In experiments on CdTe (P63mc), the band gap is 1.47 eV (film, UV-Vis absorption). LAK predicts that Mn substituting for Cd in wurtzite CdTe (space group P63mc) (under +1.6% of biaxial strain in the (0001) plane, 25% Mn) has a calculated widest band gap in the vicinity of the Fermi level of 1.087 eV and a calculated HOMO-LUMO gap of 1.087 eV.
PBEsol predicts that the (11-20) surface of HgCd2S2Te (space group P3m1, no. 156) (4.3 Å film) has a CBM depth below vacuum of 3.74 eV.
PBE+D3(BJ) gives an isolated sheet of W2S3Te (space group Pmn21, no. 31) (1 layer) an energy of cleavage of 0.59 J m-2.
PBEsol predicts that Si4Sn3Ge (space group Pm, no. 6) has a G_VRH of 37.31 GPa, a Hill Young's modulus E_H of 92.57 GPa, a highest Γ-point phonon frequency of the simulation cell of 444.6 cm-1 and a formation energy referenced to the Pm phases of SiGe and SiSn of -5.341 meV atom⁻¹.
r²SCAN predicts that the (110) surface of half-Heusler NiMnAs (6.0 Å film) (remark: doubtful: it includes the strain energy of another functional's geometry) has a γ_surf of 1.42 J m-2.
In experiments on GaSe (phase not stated), the electron affinity is 3.35 eV. r²SCAN gives an isolated sheet of 2H β-GaSe (4 layers) a CBM depth below vacuum of 3.90 eV.
r2SCAN+D3(BJ) predicts that a neutral vacancy on the Sb sublattice (site 3 of 3) in a sheet of BiSb3Se4Te2 (20-atom cell) (remark: doubtful) has a net spin magnetization integrated over the cell of 0.089 Bohr magnetons and a largest atomic spin magnetic moment of 0.008 Bohr magnetons.
PBE predicts that the (11-20) surface of NiRuGe4 (space group R-3m, no. 166) (6.1 Å film) (remark: doubtful: it includes the strain energy of another functional's geometry) has a γ_surf of 0.85 J m-2.
PBE predicts that a substitutional Al impurity at the Ge site (next to 2 Ge, 2 Ni and 4 Pd) in NiPdGeSi (space group Pm, no. 6) (1 in 8) (remark: doubtful: it includes the strain energy of another functional's geometry) has a substitutional energy of -0.67 eV.
rev-vdW-DF2 predicts that Pd6AlBBi (space group P-6, no. 174) has a near-Fermi-level density of states (DOS, window half-width ≈ 0.4 eV) of 0.352 states/eV per atom.
PBE predicts that GaAl3In4N8 (space group Pm, no. 6) has a calculated band-gap energy of 0.73 eV.
PBE+D3(BJ) predicts that an isolated sheet of ZrHf2S6 (space group C2/m, no. 12) (2 layers) has a ⟨d_NN⟩ of 2.544 angstrom, a thickness between the outermost atoms of 8.697 angstrom and an avg. interlayer spacing of 5.776 angstrom.